{"compound": "BiSbTe2", "space_group": "P3m1", "system": "-1.2% biaxial strain in the (0001) plane", "method": "PBE+D3(BJ)", "unit cell dimension a [Å]": 4.311, "cell parameter along the c axis [Å]": 23.91, "calculated density [g cm⁻³]": 7.587, "average nearest-neighbour interatomic distance [Å]": 3.047, "shortest Te nearest-neighbour distance [Å]": 3.003, "maximum first-shell bond length around tellurium [Å]": 3.410}
{"compound": "EuMg2Bi2", "space_group": "P-3m1", "system": "+2.4% biaxial strain in the (0001) plane, other dimensions held", "method": "r2SCAN", "DOS within ~0.2 eV of EF [states/eV per atom]": 0.557, "spin polarization P close to the Fermi level [%]": 99.58, "largest on-site spin moment [Bohr magnetons]": 6.597}
{"compound": "zincblende mercuric telluride", "method": "PBEsol", "bulk modulus B0 [GPa]": 42, "experiment": "bulk modulus = 47.59 GPa"}
{"compound": "NbNiAl2", "space_group": "I-4m2", "method": "PBEsol", "DOS within ~0.2 eV of EF [states/eV per atom]": 0.850}
{"compound": "InGa₂N₃", "space_group": "Cm", "system": "-1% biaxial strain in the (001) plane", "method": "PBE", "calculated bandgap [eV]": 0.8}
{"compound": "wurtzite MgS", "space_group": "P63mc", "method": "PBE", "bulk modulus B0 [GPa]": 56, "experiment": "MgS (Fm-3m): bulk modulus = 78.9 GPa"}
{"compound": "3R-tungsten disulphide", "space_group": "R3m", "system": "-1.6% uniaxial strain along [11-20]", "method": "PBE+D3(BJ)", "total energy per atom referenced to zero strain [meV/atom]": 3.561, "uniaxial tensile stress (negative in compression) [GPa]": -4.080}
{"compound": "ZrO2", "space_group": "P42/nmc", "method": "r2SCAN", "lowest zone-centre optic mode frequency (negative when imaginary) [cm-1]": 102.9, "average high-frequency dielectric constant": 5.075, "directionally averaged long-wavelength refractive index": 2.253, "birefringence n∥ − n⊥ relative to the optic axis": -0.131, "experiment": "electronic permittivity = 4.9 (tetragonal, orientation average); ZrO2 (phase not stated): size of the birefringence = 0.07; ZrO2 (tetragonal, P42/nmc): refractive index = 2.05 (film, visible region, approximate)"}
{"compound": "Y2HfSiO7", "space_group": "Cm", "method": "LAK", "calculated lowest direct bandgap [eV]": 5.295}
{"compound": "RuTe2", "space_group": "Pa-3", "method": "PBE+SOC", "remark": "doubtful: it includes the strain energy of another functional's geometry", "formation enthalpy [eV atom⁻¹]": -0.3, "experiment": "formation enthalpy = -121.1 kJ/mol, or -0.4184 eV/atom (powder, 298.15 K, Knudsen effusion mass spectrometry at 860-1030 K)"}
{"compound": "LaOBiS2", "space_group": "P4/nmm", "method": "PBE+D3(BJ)-ATM", "formation enthalpy [eV atom⁻¹]": -1.9}
{"compound": "nickel (Ni)", "method": "revTPSS", "bulk modulus B0 [GPa]": 243, "experiment": "bulk modulus = 186 GPa"}
{"compound": "Co₂Ag", "space_group": "P4/mmm", "method": "MACE-MPA-0 (machine-learned potential)", "atomic volume [Å³/atom]": 17}
{"compound": "MgZn₄S₅", "space_group": "R3m", "system": "+1% biaxial strain in the (0001) plane", "method": "PET-OMAD-S+D3(BJ) (machine-learned potential)", "atomic volume [Å³/atom]": 20}
{"compound": "LaYTi₂O₆", "space_group": "P4/mmm", "method": "MS2", "DOS within ~0.2 eV of EF [states/eV per atom]": 0.403}
{"compound": "W₂Mo₂SeTe₇", "space_group": "P3m1", "system": "-2% biaxial strain in the (0001) plane", "method": "optB88-vdW", "atomic volume [Å³/atom]": 26}